Simulation summary

crystal  symmetry  system  method  remark  result  observed
ZnSnO3  Pnc2  neutral O vacancy (site 2 of 4), 40-atom cell, from the pure elements  MACE-MPA-0+D3(BJ) (machine-learned potential)  -  formation energy 4.06 eV  -
CrRh₂  -  (001)-oriented slab, about 11 Å thick, with W for the outermost Cr  HSE06 hybrid DFT  -  computed band gap 0.00 eV  -
SrFe₂ZrO₆ (010)  Pmn2₁, orthorhombic  11.0 Å film  CHGNet 0.3.0 (machine-learned potential)  not the ground state  surface energy 0.62 J/m²  -
Gd₂Ge₂O₇  C2/m, monoclinic  neutral germanium vacancy, 33-atom cell  GGA-PBEsol  doubtful  net spin moment of the cell 46 μB  -
Hf₂S  P6₃/mmc, hexagonal  cobalt atom occupying a hafnium lattice site, 1 in 16  r2SCAN meta-GGA  -  density of states within about 0.4 eV of the Fermi level 0.309 states/eV per atom; spin polarisation near the Fermi level -0.74 %; net spin moment of the cell 2.143 μB; largest spin moment on one atom 1.908 μB  -
BaPdSn  P2₁3, cubic  neutral interstitial tin, 24-atom cell  BLYP  -  density of states within about 0.4 eV of the Fermi level 0.454 states/eV per atom  -
SrSnO₃  Imma, orthorhombic  -  r2SCAN meta-GGA  -  lattice constant a 5.727 Å; lattice constant b 8.065 Å; lattice constant c 5.774 Å  -
Li2RaSiS4  I-42m  (100) surface, 16.5 Å film  r2SCAN meta-GGA  -  mean distance to the nearest neighbour 2.358 Å; distance between the film's outermost nuclei 15.83 Å; shortest distance between two atoms 2.104 Å  -
HfTa₂Pt₂S₁₀  P1̄, triclinic  arsenic atom occupying a sulfur lattice site (next to 1 Hf and 2 Ta), 1 in 20  HSE06+D3(BJ)  -  density of states within about 0.4 eV of the Fermi level 0.201 states/eV per atom  -
MgLaAu₄Zn₂  R3̄m, rhombohedral  lithium atom occupying a magnesium lattice site, 1 in 4  GGA-PBEsol  -  density of states within about 0.4 eV of the Fermi level 0.420 states/eV per atom  -
NP-LaPdSn  -  -  HSE06 hybrid DFT  -  computed band gap 0.00 eV  -
zinc blende CdS  F4̄3m, cubic  -  DFT-LDA  -  computed widest gap near the Fermi level 0.899 eV; computed gap between filled and empty levels 0.899 eV  band gap = 2.53 eV (zincblende, 300 K, direct)
Ba₄P₂S  I4₁/amd, tetragonal  neutral interstitial fluorine, 28-atom cell  r2SCAN meta-GGA  -  net spin moment of the cell 1 μB  -
WMo₃P₆As₂  Cm, monoclinic  -  r2SCAN meta-GGA  -  density of states within about 0.4 eV of the Fermi level 0.178 states/eV per atom; shear modulus (Hill average) 129.9 GPa; Young's modulus (Hill average) 313.2 GPa; Poisson's ratio (Hill average) 0.206; longitudinal speed of sound in a polycrystal 6.930 km/s; transverse speed of sound in a polycrystal 4.218 km/s  -
Pd₅Al₆ (110)  C2/m, monoclinic  11.0 Å film  GGA-PBEsol  -  surface energy 1.72 J/m²  -
CdTlN₃O₆  R3, rhombohedral  -  r2SCAN meta-GGA  -  computed widest gap near the Fermi level 2.472 eV; computed gap between filled and empty levels 2.472 eV  -
TlGeI₃  Pnma, orthorhombic  neutral thallium vacancy, 40-atom cell  r2SCAN+SOC  -  computed widest gap near the Fermi level 1.965 eV; computed gap between filled and empty levels 0.000 eV  -
D024 TiPt₃ (0001)  -  11.2 Å film  HSEsol  -  density of states within about 0.2 eV of the Fermi level 0.476 states/eV per atom  -
NbCrC₂  P4/mmm, tetragonal  -  r2SCAN meta-GGA  -  density of states within about 0.4 eV of the Fermi level 0.283 states/eV per atom; spin polarisation near the Fermi level 33.98 %; largest spin moment on one atom 2.350 μB  -
rock salt ZnO (110)  Fm3̄m, cubic  4.5 Å film  GGA-PBEsol  -  work function 4.99 eV  ZnO (P63mc): work function = 4.45 eV (bulk, approximate)
GaAl₅P₅As  Pm, monoclinic  neutral interstitial lithium, 24-atom cell  r2SCAN meta-GGA  -  largest shift of a host atom 0.068 Å  -
BeAg₂SnSe₄ (100)  I4̄, tetragonal  11.8 Å film  GGA-PBEsol  -  surface energy 0.65 J/m²  -
Ba₃Ta₂TiO₉  P3̄m1, trigonal  -  r2SCAN meta-GGA  -  density of states within about 0.4 eV of the Fermi level 0.248 states/eV per atom; energy of mixing from BaTiO3 and BaTaO3 in the Pm-3m structure -45.2 meV/atom  -
WMoS4  P-6m2  Br substituting for S (next to 3 Mo), 1 in 16  r2SCAN+rVV10  -  computed widest gap near the Fermi level 0.598 eV; computed gap between filled and empty levels 0.000 eV  undoped WMoS4 (alloy, P63/mmc): band gap = 1.4 eV (photoluminescence at ambient conditions)
Mg₅Bi (101̄0)  P6̄2m, hexagonal  9.6 Å film  rMS-RPBEl  doubtful: it includes the strain energy of another functional's geometry  surface energy 0.71 J/m²  -
DyTiGe  -  (001)-oriented slab, about 8 Å thick, with Sc for the outermost Dy  GGA-PBEsol  -  work function 3.30 eV  -
Fe3Ni4  Immm  -  GGA-PBEsol  -  net magnetic moment 1.45 μB per atom  -
CuMoO₄-III (001)  P1̄, triclinic  17.4 Å film  HSE06 hybrid DFT  not the ground state  computed band gap 2.74 eV  -
Hf₃Mn₂Ag (110)  P4/mmm, tetragonal  8.8 Å film  v2-sregTM  -  density of states within about 0.2 eV of the Fermi level 0.997 states/eV per atom; spin polarisation near the Fermi level -40.81 %; largest spin moment on one atom 2.066 μB  -
LaPbO2Cl  P21/m  -  GGA-PBEsol  -  formation energy -2.37 eV per atom  -
ScZrTe (101)  P4/nmm, tetragonal  10.9 Å film  r2SCAN+SOC  -  density of states within about 0.2 eV of the Fermi level 1.063 states/eV per atom  -
Ca₃La₅Se₈  R3̄m, rhombohedral  neutral lanthanum vacancy (site 3 of 3), 32-atom cell  DFT-LDA  -  density of states within about 0.4 eV of the Fermi level 0.442 states/eV per atom  -